DFT results

formula; space group; case; method; bulk modulus B0 [GPa]; measured
cristobalite-type BAsO4; I-4, tetragonal; +1% (001) biaxial strain; PBEsol; 50; BAsO4 (I-4): bulk modulus = 49 GPa (powder, high-pressure X-ray diffraction)
Ir3Sn2S2; R-3m; -; r2SCAN; 131; -
Nb; -; under 8 GPa pressure; LDA; 219; Nb (bcc, Im-3m) at ambient pressure: bulk modulus = 170.2 GPa
Pb2SnSe2Te; I4/mmm; -; PET-MAD-S 1.6 (machine-learned potential); 44; -
Pb2CdSTe2; P-3m1, trigonal; -; LDA; 58; -
ZrWN (zirconium tungsten nitride); P4/nmm, tetragonal; -; PET-MAD-S 1.6 (machine-learned potential); 178; -
perovskite KZnF3; Pm-3m, cubic; under 3 GPa pressure; PBEsol; 94; KZnF3 (cubic perovskite, Pm-3m) at ambient pressure: bulk modulus = 79.97 GPa (295 K, adiabatic, from single-crystal elastic constants, ultrasonic pulse)
B2NP; P-4m2; -; LDA; 242; -
CoCuAl2; Fm-3m; -; PBE; 149; -
3C-SiC; F-43m; at 5 GPa; PBEsol; 240; SiC (zinc blende (3C, beta), F-43m) at ambient pressure: bulk modulus = 225 GPa (quoted earlier experiment)
NaZn2 intermetallic; Fd-3m, cubic; -; PBEsol; 43; -
matlockite-type SrFCl; P4/nmm; -; PET-OMAD-S (machine-learned potential); 53; bulk modulus = 61 GPa
BaHg; R-3m; -; PBEsol; 29; -
Ta; Im-3m, cubic; -; PBEsol; 210; bulk modulus = 196.3 GPa (bcc, polycrystal, 298 K)
ordered In0.5Al0.5N; R-3m, rhombohedral; lattice parameters set to ScAlN2 values; PBEsol; 284; -
InAlPAs; P3m1, trigonal; -0.75% (0001) biaxial strain; PBEsol; 73; -
TiFe; Pm-3m; -; PBEsol; 211; -
Mg3Sb2 (magnesium antimonide); C2/m, monoclinic; -; PBEsol; 45; Mg3Sb2 (trigonal CaAl2Si2-type, P-3m1): bulk modulus = 38 GPa (300 K, equation of state fit to powder XRD)
Y2LuB6; R-3m; -; PBEsol; 177; -
TaRhAl2 intermetallic; P4/mmm, tetragonal; -; PBEsol; 182; -
Ta2WIr intermetallic; P4/mmm, tetragonal; -; r2SCAN; 274; -
rock-salt TiC; Fm-3m; -; GFN1-xTB (tight binding); 273; bulk modulus = 241 GPa (single crystal, 298 K)
ordered Cs0.25K0.75H; Pm-3m, cubic; -; LDA; 16; -
perovskite-type YRh3B; -; -; PET-OMAD-S (machine-learned potential); 187; -
AgCuSn2 intermetallic; P-3m1, trigonal; -; MACE-MPA-0 (machine-learned potential); 57; -
LiIS3; P63; -; PBEsol; 8; -
InB3N4; P-43m, cubic; -; PBEsol; 277; -
CsCl-type RuTi; -; -; r2SCAN; 230; -
rock-salt RbF; Fm-3m; at 3 GPa; PBEsol; 44; RbF (rocksalt, Fm-3m) at ambient pressure: bulk modulus = 27 GPa (adiabatic)
LaScP2 (lanthanum scandium phosphide); P4/mmm, tetragonal; -; PET-OMAD-S (machine-learned potential); 76; -
TaWNb2 intermetallic; Fm-3m, cubic; -; PET-MAD-S 1.6 (machine-learned potential); 149; -
NiWMoAl intermetallic; F-43m, cubic; -; r2SCAN; 220; -